DFT results

PET-MAD-S 1.6 (machine-learned potential) predicts that ZrSi2O6 in P-31m has an isotropic shear modulus μ (Hill approximation) of 149.8 GPa, an E_VRH of 374.9 GPa, a stiffness matrix element C11 of 495.0 GPa, a stiffness matrix element C12 of 160.1 GPa, a stiffness matrix element C13 of 145.6 GPa and a stiffness matrix element C33 of 389.1 GPa.
PET-MAD-S 1.6 (machine-learned potential) predicts that Zn6SSe4Te in P3m1, no. 156 has a stiffness matrix element C44 of 24.47 GPa, a Voigt-Reuss-Hill Poisson ratio ν_VRH of 0.293, a speed of sound (longitudinal, polycrystalline) of 4.351 km s⁻¹, a transverse acoustic velocity v_T in polycrystalline form of 2.355 km s⁻¹ and a Debye characteristic temperature from elastic data of 274.6 K.
GGA-PBEsol gives PtBaN in P4_2/mmc, no. 131 (remark: without LO-TO splitting) a highest-frequency Γ mode without LO–TO splitting of 790 cm-1.
SevenNet-l3i5 (machine-learned potential) gives B4PAsSb2 in I-42m (-1.5% biaxial strain in the (001) plane) a strain-induced change in total energy of 4.569 meV per atom and an average in-plane normal stress (+ tensile, − compressive) of -3.251 GPa.
HSEsol gives MoMgSe4 in P2/c, no. 13 a theoretical bandgap of 0.00 eV.
r²SCAN predicts that ZnIrTaMg in F-43m, no. 216 (remark: doubtful: the gap is so narrow that the bands may be crossed or inverted) has a theoretical smallest direct gap of 0.994 eV.
LDA gives GaAl4As3Sb2 in R3m a cell volume per atom of 24.6 Å3/atom.
r²SCAN gives SnInNb4Hf4 in Cmmm, no. 65 a lowest q = 0 optical phonon frequency ν_opt (minus sign if imaginary) of 70.95 cm-1.
optPBE-vdW gives Cd2OS in P3m1, no. 156 (at 0.5 GPa) a lowest q = 0 optical phonon frequency ν_opt (minus sign if imaginary) of 41.13 cm-1.
HSE gives ZnMoNb2 in P4/mmm, no. 123 (-0.75% uniaxial strain along [110]) a lowest q = 0 optical phonon frequency ν_opt (minus sign if imaginary) of 134.9 cm-1.
r²SCAN gives hafnon (HfSiO4) an isotropic shear modulus μ (Hill approximation) of 117.8 GPa, an E_VRH of 304.2 GPa, a stiffness matrix element C11 of 460.8 GPa, a stiffness matrix element C12 of 74.09 GPa, a stiffness matrix element C13 of 158.6 GPa and a stiffness matrix element C33 of 506.5 GPa. Experimentally, it has a Young's modulus of 297 GPa (powder, nanoindentation).
r2SCAN+SOC predicts that AuAgSe2 in C2/m, no. 12 has a density of states N(E) averaged over approximately E_F ± 0.2 eV of 0.120 states/eV per atom.